According to r2SCAN+D3(BJ), ordered Bi4Te0.5Se1.5P (#6) has a volume of 29.2 Å³ per atom.
At the PET-MAD-S 1.6 (machine-learned potential) level, AuGeSb (#198) shows a volume of 22.2 Å³ per atom.
At the PET-OMat-S (machine-learned potential) level, beta-ZrSi (Cmcm) shows a volume of 17.7 Å³ per atom. Measurements on it find a volume of 17.49 Å³/atom (diffraction).
At the r²SCAN level, HfIrSn (#189) shows a formation energy of -0.77 eV per atom.
According to PBEsol, Co2FeGa2HfIr2 (#115) has a formation energy of -0.45 eV per atom.
At the r²SCAN level, CdCl6MnNa2 (#146) shows a largest spin moment on one atom of 4.407 μB.
According to PBEsol, Al5Ni (#164) has an elastic constant C33 of 174.2 GPa, an elastic constant C44 of 34.92 GPa, a Poisson's ratio (Hill average) of 0.333, a longitudinal speed of sound in a polycrystal of 6.393 km/s, a transverse speed of sound in a polycrystal of 3.200 km/s and an elastic Debye temperature of 435.1 K.
At the PBEsol level, Au6MgTa (#123) shows a bulk modulus of 154 GPa.
According to PBEsol, Pb7S6Te (R-3m) has a formation energy of -0.53 eV per atom.
At the HSE06 level, BaCr2O5 (#59) shows a longest distance from O to its first shell of neighbours of 2.004 Å.
At the HSE06 level, Na4GaCl5 (C2/m) (-1% biaxial strain in the (001) plane) shows a computed band gap of 4.64 eV.
According to PBEsol, CdCu3O4 (#166) has a formation energy of -0.59 eV per atom.